CuZr in R-3m by PBEsol => density of states within about 0.2 eV of the Fermi energy 1.072 states/eV per atom, Fermi-surface average of v_F 3.951 10⁵ m/s, energy relative to the Cm phase 339.1 meV per atom
GaB2N2Sb in Cm, pressure: 2 GPa by LDA+SOC => density of states within about 0.2 eV of the Fermi energy 0.304 states/eV per atom
MgAg2SnSe4 in C2/m by PBEsol => density of states within about 0.2 eV of the Fermi energy 0.352 states/eV per atom
Li2NbOsS6 in R-3, pressure: 4 GPa by LDA => density of states within about 0.2 eV of the Fermi energy 0.688 states/eV per atom
YbReMnSb2 in P3m1, pressure: 1 GPa by PBE (remark: 4f moments left out) => density of states within about 0.2 eV of the Fermi energy 0.473 states/eV per atom, spin polarisation near the Fermi level 49.31 %, largest local spin magnetic moment μ_spin 2.532 Bohr magnetons
ScBN2 in P-6m2, at the lattice parameters of AlBN2 by LDA (remark: doubtful: it relaxed to a cell whose proportions differ from the given one's by over 8%) => density of states within about 0.2 eV of the Fermi energy 0.060 states/eV per atom
Sn5Si3 in P1, -1.6% biaxial strain in the (001) plane by LDA => density of states within about 0.2 eV of the Fermi energy 0.159 states/eV per atom, strain energy 5.806 meV per atom, average in-plane normal stress (+ tensile, − compressive) -1.019 GPa
HfNiGe2Si2 in C2, at the lattice parameters of TiNiGe2Si2 by PBEsol => density of states within about 0.2 eV of the Fermi energy 0.512 states/eV per atom
Ag2In2Bi in Cm by PBEsol (remark: doubtful: the k-mesh, or the interpolation on it, may be too coarse) => density of states within about 0.2 eV of the Fermi energy 0.383 states/eV per atom
ZrSi3CGe3 in R3m by PBE => density of states within about 0.2 eV of the Fermi energy 0.315 states/eV per atom
diiron boride in I4/mcm by r2SCAN => density of states within about 0.2 eV of the Fermi energy 0.459 states/eV per atom, spin polarisation near the Fermi level -55.02 %, largest local spin magnetic moment μ_spin 2.413 Bohr magnetons; vs experiment: ordered moment 1.9 μB (tetragonal CuAl2-type, for Fe)
Li5TiNAs2 in P4/mmm by PBEsol => density of states within about 0.2 eV of the Fermi energy 0.153 states/eV per atom, Hill-averaged shear modulus G_H 52.45 GPa, polycrystalline Young's modulus (Hill) 124.6 GPa, elastic stiffness c11 114.3 GPa, elastic stiffness c12 36.14 GPa, elastic stiffness c13 22.13 GPa
TiCrCSi in R3m, uniaxial strain ∥ [0001]: -4.5%, transverse dimensions constant by LDA => density of states within about 0.2 eV of the Fermi energy 0.839 states/eV per atom, Fermi-surface average of v_F 2.269 10⁵ m/s
PbSiP2 in P3m1, ε_biax = -1.5% in the (0001) plane by LDA => density of states within about 0.2 eV of the Fermi energy 0.125 states/eV per atom
BaSn2PAs in P4mm by LAK (remark: doubtful) => density of states within about 0.2 eV of the Fermi energy 0.394 states/eV per atom
AgSn8Sb in C222 by r2SCAN (remark: doubtful) => density of states within about 0.2 eV of the Fermi energy 0.488 states/eV per atom
Hf2ZrTiSi4 in Pm, +1.5% shear strain between [010] and [001] by PBEsol => density of states within about 0.2 eV of the Fermi energy 0.262 states/eV per atom, strain energy 1.786 meV per atom, shear component of the stress tensor 2.331 GPa
Hf5C2N3 in R-3m, +2.4% biaxial strain parallel to (0001), zero out-of-plane strain by LAK => density of states within about 0.2 eV of the Fermi energy 0.220 states/eV per atom
Ti6BiSb in P-6m2 by RPBE => density of states within about 0.2 eV of the Fermi energy 1.570 states/eV per atom
copper germanide in P-6m2 by PBEsol+D3 => density of states within about 0.2 eV of the Fermi energy 0.312 states/eV per atom
HfZrNbN3 in P3m1, ε_[0001] = +1.5%, uniaxial by r2SCAN => density of states within about 0.2 eV of the Fermi energy 0.334 states/eV per atom
CoAg2Cu in Pmm2, ε_biax = -3% in the (001) plane by PBEsol => density of states within about 0.2 eV of the Fermi energy 0.890 states/eV per atom, spin polarisation near the Fermi level -63.12 %, largest local spin magnetic moment μ_spin 1.608 Bohr magnetons, strain energy 16.06 meV per atom, average in-plane normal stress (+ tensile, − compressive) -6.254 GPa
LiLaTa2O6 in P4/mmm by PBEsol => density of states within about 0.2 eV of the Fermi energy 0.274 states/eV per atom
InNbS4 in P-6m2, ε_[11-20] = +3%, uniaxial by r2SCAN+rVV10 => density of states within about 0.2 eV of the Fermi energy 0.970 states/eV per atom